Computed values

1. M'-O4TaY (space group P2/c, monoclinic), biaxial ε∥ = +1.2%, (010) plane: GGA-PBEsol volume 12.3 Å³ per atom; vs measured: unstrained O4TaY (P2/c): volume = 12.21 Å³/atom (diffraction)
2. CdO2Sn (space group Aem2, orthorhombic): DFT-LDA volume 14.6 Å³ per atom
3. ordered Ge0.5Sn0.5Se2, two-dimensional crystal: GGA-PBE lowest optical phonon at the zone centre (negative if imaginary) 67.14 cm⁻¹
4. ordered Sc0.75Al0.25N (space group C2/m, monoclinic), (001) biaxial strain, ε∥ = -2.4%, ε⊥ = 0: PET-OMat-S (machine-learned potential) energy relative to the unstrained cell 21.31 meV/atom, mean in-plane stress, positive in tension -13.86 GPa
5. GeSb2Te4 (space group I-4m2): DFT-LDA volume 30.8 Å³ per atom
6. N8Sc7Y (space group P4/mmm, tetragonal): DFT-LDA volume 11.3 Å³ per atom
7. ordered Mg0.5Cd0.5Se (space group P3m1, trigonal), ordered, space group P3m1, 12% unlike pairs: GGA-PBE energy relative to the P63mc order -1.824 meV/atom
8. FeNaO2 (space group C2/m, monoclinic): GGA-PBEsol (remark: doubtful) lattice constant b 2.951 Å, mean distance to the nearest neighbour 2.090 Å, shortest distance from O to its first shell of neighbours 2.002 Å, longest distance from O to its first shell of neighbours 2.095 Å